DFT results

Experiment gives InP (F-43m) a volume of 25.03 Å³/atom (diffraction).
Q: What does rVV10 give for InP [R-3m]?
A: The volume is 26.9 Å³ per atom.

Q: What does PBE give for Nb2CSi [R-3m]?
A: The density of states within about 0.2 eV of the Fermi level is 0.681 states/eV per atom and the mean Fermi velocity is 4.689 10⁵ m/s.

Q: What does MACE-MPA-0 (machine-learned potential) give for monoclinic Al3InO6 [Cm]?
A: The volume is 10.9 Å³ per atom.

Q: What does PBE give for rhombohedral NiPd [R-3m] ((0001) biaxial strain, ε_∥ = +1.5%, ε_⊥ = 0)?
A: The mean distance to the nearest neighbour is 2.643 Å, the shortest distance from Pd to its first shell of neighbours is 2.643 Å and the longest distance from Pd to its first shell of neighbours is 2.739 Å.

Task: estimate the r2SCAN result for monoclinic LuO9Ta3 [P21/m] (under biaxial strain of -0.75% in the (100) plane).
Answer: energy relative to the unstrained cell 1.622 meV/atom and mean in-plane stress, positive in tension -2.438 GPa

Q: What does LDA give for ScGe2BiSe5 [P3m1] (remark: doubtful: it includes the strain energy of another functional's geometry)?
A: The formation energy is -0.61 eV per atom.

Q: What does GFN1-xTB (tight binding) give for tetragonal MoW7 [P-4m2] (+1.6% [001] uniaxial strain)?
A: The energy relative to the unstrained cell is 7.073 meV/atom and the uniaxial stress, positive in tension is 7.473 GPa.

In experiments on CdS (F-43m), the band gap is 2.42 eV (sphalerite, 298 K).
Task: estimate the HSE06@PBE result for zinc-blende cadmium sulfide.
Answer: calculated smallest direct gap 1.916 eV

Task: estimate the PET-MAD-S 1.6+D3(BJ) (machine-learned potential) result for tetragonal AlInN2 [P4/mmm].
Answer: lowest optical phonon at the zone centre (negative if imaginary) -131.7 cm⁻¹

Q: What does WC give for monoclinic GeSi4Sn3 [Cm] (remark: doubtful: it includes the strain energy of another functional's geometry)?
A: The formation energy is 0.13 eV per atom.

When unstrained ZnIn2S4 (hexagonal, P63mc) is measured, the band gap is 2.5 eV (powder, 300 K, UV-Vis diffuse reflectance).
Task: estimate the HSE06+D3(BJ)-ATM result for hexagonal zinc indium sulfide [P63mc] (-1% [1-100] uniaxial strain).
Answer: calculated smallest direct gap 1.014 eV

Measurements on unstrained InSbNi2O6 (trigonal corundum-related Ni3TeO6 type, R3) find an ordered moment of 1.89 μB (for Ni, 1.7 K, neutron powder diffraction).
Q: What does PBE+U give for InSbNi2O6 [R3] (-1% biaxial strain in the (0001) plane)?
A: The largest spin moment on one atom is 1.682 μB.

Experiment gives unstrained Fe (Fm-3m) a volume of 11.58 Å³/atom (diffraction).
Q: What does MACE-MPA-0 (machine-learned potential) give for cubic iron [Fm-3m] (under biaxial strain of +4.5% in the (110) plane)?
A: The volume is 11.6 Å³ per atom.

Q: What does GLLB-SC give for monoclinic Mg5O6Zn [C2/m]?
A: The hole mass (harmonic mean over directions) is 1.781 m_e.

Q: What does PBEsol give for Hf2SnGeO8 [Immm]?
A: The lattice constant a is 6.242 Å, the lattice constant b is 6.656 Å, the lattice constant c is 6.700 Å, the density is 8.070 g/cm³, the mean distance to the nearest neighbour is 1.973 Å and the shortest distance from Hf to its first shell of neighbours is 2.040 Å.

Experimentally, unstrained KNbO3 (Amm2) has a size of the birefringence of 0.1478 (single crystal).
Task: estimate the LDA result for tetragonal perovskite potassium niobate (under biaxial strain of +2.25% in the (001) plane) (remark: doubtful).
Answer: birefringence (extraordinary less ordinary index) -0.069

Q: What does r2SCAN give for BaPt5 [P6/mmm] (-1.5% biaxial strain in the (0001) plane)?
A: The density of states within about 0.2 eV of the Fermi level is 0.567 states/eV per atom and the mean in-plane stress, positive in tension is -3.652 GPa.

Q: What does HSE06 give for NaCr2S4 [P2/m]?
A: The magnetic moment is 0.74 μB per atom.

In the lab, InTe (I4/mcm) shows a bulk modulus of 28.7 GPa (high-pressure diffraction).
Task: estimate the PET-OMat-S+D3(BJ) (machine-learned potential) result for monoclinic indium monotelluride [C2/m].
Answer: bulk modulus 32 GPa

Q: What does PBEsol give for trigonal AlGa2N3 [P3m1] (under an applied pressure of 8 GPa)?
A: The lattice constant a is 3.119 Å, the lattice constant c is 15.17 Å, the density is 5.418 g/cm³, the mean distance to the nearest neighbour is 1.896 Å, the shortest distance from Al to its first shell of neighbours is 1.873 Å and the longest distance from Al to its first shell of neighbours is 1.890 Å.

Task: estimate the r2SCAN+rVV10 result for trigonal CNNbV [P3m1].
Answer: density of states within about 0.2 eV of the Fermi level 0.514 states/eV per atom and mean Fermi velocity 3.529 10⁵ m/s

Task: estimate the PBE result for trigonal Ga2NP [P3m1].
Answer: density 4.743 g/cm³, mean distance to the nearest neighbour 2.090 Å, lattice constant a 3.554 Å, lattice constant c 5.901 Å and mean distance from the Ga site to its first shell of neighbours 2.089 Å

Task: estimate the LAK result for Cd4Zn2SSe5 [P3m1] (-1% biaxial strain in the (0001) plane).
Answer: electron effective mass 0.14 electron masses

Q: What does LDA give for orthorhombic HfO8Si2Zr [Pmm2]?
A: The electron effective mass is 0.40 electron masses.

Q: What does PBE give for tetragonal sodium bismuth sulfide [I41/amd]?
A: The energy relative to the R-3m structure is 25.01 meV/atom.

Task: estimate the SevenNet-l3i5 (machine-learned potential) result for Zr3Mo2WN6 [P3m1].
Answer: elastic constant C44 95.25 GPa

Q: What does PET-OMat-S (machine-learned potential) give for monoclinic Nb2O8Pb3 [C2] (remark: without LO-TO splitting)?
A: The highest zone-center phonon is 792 cm⁻¹.

Task: estimate the PBEsol result for rhombohedral As2In5P2Sb [R3m].
Answer: calculated band gap 0.00 eV

Task: estimate the vdW-DF2 result for monoclinic AgAu3Pd2 [C2/m].
Answer: volume 19.5 Å³ per atom

Task: estimate the PBEsol result for trigonal AgClInP [P3m1].
Answer: hole mass (harmonic mean over directions) 0.212 m_e

Task: estimate the PBE result for a sheet of NbS6W2 (+2.4% uniaxial strain along the shortest lattice vector).
Answer: work function 5.85 eV

Task: estimate the MACE-MPA-0 (machine-learned potential) result for monoclinic Ag2CoCu [P2/m] ((010) biaxial strain, ε_∥ = +1.6%, ε_⊥ = 0).
Answer: energy relative to the unstrained cell 5.723 meV/atom and mean in-plane stress, positive in tension 3.654 GPa